DFT results

CuAu-ordered AlGaAs₂ [P4̄m2]
functional: PBEsol
calculated band gap: 0.77 eV

A-type Gd₂O₃(0001) surface, 17.5 Å thick film
functional: PBE
remark: doubtful: it includes the strain energy of another functional's geometry
surface energy: 0.63 J/m²

zinc-blende InAs [F4̄3m]
functional: MACE-MPA-0 (machine-learned potential)
volume: 29.7 Å³ per atom
measured: volume = 27.79 Å³/atom (diffraction)

Mo₂Te₃S [Cm], 2D sheet, 2L
functional: HSE06@PBE
remark: doubtful
electron affinity: 4.18 eV

CoNi(112̄0) surface [R3̄m], 4.9 Å thick film
functional: LDA
work function: 4.54 eV

HfWMo₂SeTe₇ [Pm]
functional: rev-vdW-DF2
volume: 25.7 Å³ per atom

MgZn₄Te₅ [Cm], neutral Te vacancy defect (site 4 of 5), 30-atom supercell, referenced to the pure elements
functional: PBE+D4
remark: doubtful: it includes the strain energy of another functional's geometry
formation energy: 3.06 eV

WS₂ [P6₃/mmc], 2D sheet, 3L
functional: RPBE
ionization energy: 4.93 eV
measured: WS2 (R3m): ionisation energy = 5.74 eV (film, 1 layer)

BAlN₂ [P4̄m2], substitutional Ge on the Al site, at a (001) biaxial strain of -1% (ordered structure's axes), site fraction 1/8
functional: PBE
remark: doubtful: it includes the strain energy of another functional's geometry
substitution energy: 4.86 eV

In₆Al₅GaS₆Se₆ [P31m]
functional: PET-OMat-S+D3(BJ) (machine-learned potential)
formation energy: -0.62 eV per atom

Pd₂GeSi(100) surface [Pmma], 4.9 Å thick film
functional: PBE
work function: 4.67 eV

YScAl₂O₆ [R3]
functional: PBE0
remark: doubtful: it includes the strain energy of another functional's geometry
energy of mixing from YAl3O6 and YSc3O6 in the R3 structure: 68.32 meV/atom

Ag₅HgSn₂ [Pm], substitutional Pb on the Ag site (site 5 of 5), with 5% lead
functional: r2SCAN
density of states within about 0.4 eV of the Fermi level: 0.293 states/eV per atom

SnSi2Ge3 [Cm], V substituting for Sn, 1 in 5
functional: PBEsol
lattice constant a: 6.997 Å
lattice constant b: 12.12 Å
lattice constant c: 3.928 Å
mean distance from the doped site to its 4 nearest neighbours: 2.456 Å
change in volume per atom: -2.048 %

In3Te4 [R-3m], P substituting for Te (3-fold site), 1 in 16
functional: PET-OMat-S (machine-learned potential)
remark: doubtful: it includes the strain energy of another functional's geometry
substitution energy: 1.00 eV

α-PtO2 [P-3m1]
functional: LDA
remark: doubtful: it includes the strain energy of another functional's geometry
formation energy: -0.76 eV per atom
measured: PtO2 (phase not stated): formation enthalpy = -134 kJ/mol (298 K)

ZrHfTi2O8 [P2]
functional: HSE06
remark: doubtful: it includes the strain energy of another functional's geometry
energy of mixing from ZrTi3O8 and ZrHf3O8 in the C222 structure: 8.374 meV/atom

orthorhombic SrSnO3 [Pnma], (100) surface, 11.6 Å film
functional: PBE
surface energy: 1.09 J/m²

BAlP2 [R3m], (11-20) surface, 7.0 Å film
functional: PBE+D3
ionization energy: 5.37 eV

PbSnSTe [R3m], neutral Pb vacancy defect, 28-atom supercell, referenced to the pure elements
functional: PET-OMat-S (machine-learned potential)
formation energy: 1.05 eV

AlB3P4 [P-43m]
functional: PBEsol
density: 2.780 g/cm³
mean distance to the nearest neighbour: 2.050 Å
lattice constant a: 4.784 Å
mean distance from B to its 4 nearest neighbours: 2.025 Å

Al₂NP [R3̄m], substitutional Ge on the P site, on 1 of 7 sublattice sites
functional: r2SCAN
substitution energy: 1.25 eV

IrNiGe2 [Pmn21], (100) surface, 3.6 Å film
functional: LDA
density of states within about 0.2 eV of the Fermi level: 0.739 states/eV per atom

NaBiSSe [R3m]
functional: PET-OMat-S (machine-learned potential)
shear modulus (Hill average): 22.26 GPa
Young's modulus (Hill average): 55.78 GPa
elastic constant C11: 76.66 GPa
elastic constant C12: 23.12 GPa
elastic constant C13: 21.79 GPa
elastic constant C33: 55.64 GPa

Mg2CdHgTe4 [Cm], (010) surface, 4.7 Å film
functional: PBE
surface energy: 0.19 J/m²

Sr₃CuFe₂O₆ [P4/mmm]
functional: revPBE
density of states within about 0.4 eV of the Fermi level: 0.394 states/eV per atom
spin polarisation near the Fermi level: -63.70 %
largest spin moment on one atom: 2.914 μB

alpha-HGaO₂(010) surface, 6.0 Å thick film
functional: PBEsol
surface energy: 1.12 J/m²

stishovite (SiO₂), (110) slab, 15.0 Å thick film
functional: r2SCAN
electron affinity: 3.89 eV
measured: SiO2 (amorphous): electron affinity = 0.9 eV (298 K)

zinc-blende ZnSe [F-43m], (110) surface, 6.0 Å film
functional: PBEsol
ionization energy: 5.67 eV
measured: ionisation energy = 6.82 eV ((110) face)

ZrTiN₂ [R3̄m], neutral Ti vacancy defect, periodic cell with 28 atoms
functional: r2SCAN
mean outward shift of the defect site's first shell of neighbours: 0.120 Å
largest shift of a host atom: 0.127 Å

InGaSeTe [R3m]
functional: r2SCAN+D3(BJ)
lattice constant a: 4.046 Å
lattice constant c: 25.34 Å
density: 5.424 g/cm³
mean distance to the nearest neighbour: 2.632 Å
mean spacing of the layers: 8.447 Å

1T-HfSe₂ [P3̄m1], 2D sheet, number of layers: 1
functional: PBE
remark: doubtful: it includes the strain energy of another functional's geometry
formation energy: -1.36 eV per atom